{"compound": "B2 iron monoaluminide", "method": "LDA", "net magnetic moment μ [μB per atom]": 0.35}
{"compound": "1T-VTe2", "space_group": "P-3m1", "method": "r2SCAN", "net magnetic moment μ [μB per atom]": 0.41}
{"compound": "Ge2LaTiZn", "space_group": "#119", "method": "PBEsol", "net magnetic moment μ [μB per atom]": 0.05}
{"compound": "AgCoP", "space_group": "#216", "system": "lattice fixed to that of RhCoP", "method": "HSE06", "net magnetic moment μ [μB per atom]": 0.51}
{"compound": "Ba2BiO6Os", "space_group": "#148", "method": "B3LYP", "remark": "not the ground state", "net magnetic moment μ [μB per atom]": 0.30}
{"compound": "GeNi8Sn", "space_group": "#12", "system": "lattice fixed to that of Pd8SnGe", "method": "HSE06", "net magnetic moment μ [μB per atom]": 0.74}
{"compound": "Ga2MnRu3", "space_group": "#164", "method": "WC", "net magnetic moment μ [μB per atom]": 0.40}
{"compound": "L10 FeNi", "system": "(110) plane strained biaxially by +1.5%", "experiment": "unstrained FeNi (alloy, Fm-3m): saturation moment per atom 1.64 μB (magnetic induction)", "method": "HSE03", "net magnetic moment μ [μB per atom]": 2.06}